Calculated properties

At the DFT (PBEsol) level, a (110) slab of orthorhombic magnesium germanium nitride (Pna2₁, #33) (remark: may be polar) shows a surface energy of 2.0 J/m2. At the r2SCAN+rVV10 level, BaBiO(BO₃) (Pnma, #62) shows a bulk modulus of 60 GPa. According to r2SCAN meta-GGA, CaAg2Au (I4/mmm) has a bulk modulus of 73 GPa. According to the study of a defect (r2SCAN, against HSE06's band edges), a Sb dopant on a Ge site in MgGeO₃ (magnesium metagermanate) (Pbca, #61) has a defect's formation energy in mid-gap, under the growth that favours it of 1.22 eV. According to HSE06 hybrid DFT, Mg₂CdZn₂S₅ (Cmc2₁, #36) has a calculated band gap of 3.5 eV. According to r2SCAN meta-GGA, a (211) slab of Er₄Pd₃Cu (Im-3m, #229) has a work function of 3.2 eV. According to HSE06 hybrid DFT, Bi2(SeO3)3 (Pnma) has a calculated band gap of 4.7 eV. According to r2SCAN meta-GGA, orthorhombic perovskite calcium zirconium sulfide has a volume of 22 Å³/atom. According to r2SCANh, Bi₈Ir₇O₂₉(BO₃) (P1, #1) (remark: the magnetic order is undecided) has a largest atomic moment of 0.82 μB and a magnetisation of 0.04 T. According to r2SCAN+rVV10, Ga15HfSe40 (P1) has a shear modulus of 13 GPa and a Young's modulus of 33 GPa. According to r2SCAN+rVV10, Bi₂O₂Se (bismuth oxyselenide) (I4/mmm, #139) has a bulk modulus of 91 GPa. According to r2SCAN+rVV10, Tl₂GeSe₃ (P-1, #2) has an energy of the cheapest swap of two unlike atoms of 1.49 eV. According to r2SCAN meta-GGA, RbNaSmTaO5 (P4/nmm) has a volume of 15 Å³/atom. At the r2SCAN+rVV10 level, a (101) slab of LiNdBi (Pnma, #62) shows a work function of 3.3 eV. According to r2SCAN meta-GGA, a (31-2) slab of Th₅PSe₄ (C2/m, #12) has a work function of 2.6 eV. According to r2SCAN+rVV10, a (100) slab of TbCl₂F (C2/c, #15) (remark: 4f levels left out) has a semilocal electron affinity of 2.97 eV and a semilocal ionisation energy of 8.32 eV. According to r2SCAN meta-GGA, Hf₂CuSi₂ (C2/m, #12) has an energy of the cheapest swap of two unlike atoms of 0.94 eV. At the evGW0 from r2SCAN level, HgZn₃Te₄ (Pmn2₁, #31) shows a least direct gap by evGW0 of 1.93 eV. At the G₀W₀@r2SCAN (with r2SCAN's spin-orbit coupling added) level, PbSb2O6-type CaSb2O6 (P-31m) shows a calculated least direct gap by G0W0 with spin-orbit coupling of 5.93 eV and a calculated excess of the least direct gap over the band gap by G0W0 with spin-orbit coupling of 0.33 eV. According to r2SCAN+rVV10, CaGa2Se4 (P-3m1) has an exfoliation energy of 15.7 meV/Å² and an exfoliation energy without the dispersion term of 3.22 meV/Å². According to r2SCAN meta-GGA, YAg (Pm-3m) has a volume of 24 Å³/atom. Experimentally, YAg (Pm-3m) has a volume of 23.70 Å³/atom (diffraction). At the r2SCAN meta-GGA level, Li₄Sn₃Se₈ (R-3m, #166) shows a bulk modulus of 38 GPa. At the r2SCAN meta-GGA level, MgAlSiN₃ (Cc, #9) shows a volume of 11 Å³/atom. According to BEEF-vdW, on RPBE's structures, a (110) slab of UMn (Fd-3m, #227) has an adsorption energy of H by BEEF-vdW of -0.58 eV, an adsorption energy of CH3 by BEEF-vdW of 0.34 eV and an adsorption energy of H less that of CH3 by BEEF-vdW of -0.92 eV.